formula; space group; case; expt.; method; average volume per atom [Å³ per atom]
Ag3VSSe3; R3m; -; -; PBEsol; 26.8
CaPdO3; C2/m; -; -; MACE-MPA-0 (machine-learned potential); 13.2
MgSnHg2S4; I-42m; -; -; PBEsol; 26.3
SrZrAu2; P4/mmm; -; -; PET-OMat-S (machine-learned potential); 23.9
Ti2Te; I4/mmm; -; -; HSE06; 17.9
AgCuBr6; R-3; -; -; r2SCAN; 27.0
VRuIrGa; F-43m; external pressure of 4.5 GPa; -; r2SCAN; 13.4
SrLiAuGeS2Se2; P1; -; -; r2SCAN; 24.0
WNi4; I4/m; -; volume 11.67 Å³/atom (diffraction); r2SCAN+SOC; 11.4
Sr2AgAuO4; C2/m; +0.5% biaxial strain in the (100) plane; -; HSE06; 15.8
Si2Ge3C; Imm2; (001)-plane biaxial strain: +1%; -; GFN1-xTB (tight binding); 19.7
BaRhAsO6; P312; -; -; LDA; 13.9
IrRhPt10; C2/m; +3% biaxial strain in the (001) plane; -; PET-MAD-S 1.6 (machine-learned potential); 15.4
LuCoH6; R-3m; +0.75% biaxial strain in the (0001) plane; -; PBEsol; 6.8
LaAlOTe2; Pca21; -; -; MACE-MPA-0 (machine-learned potential); 25.2
RuCu2Al2; P3m1; -; -; r2SCAN; 14.4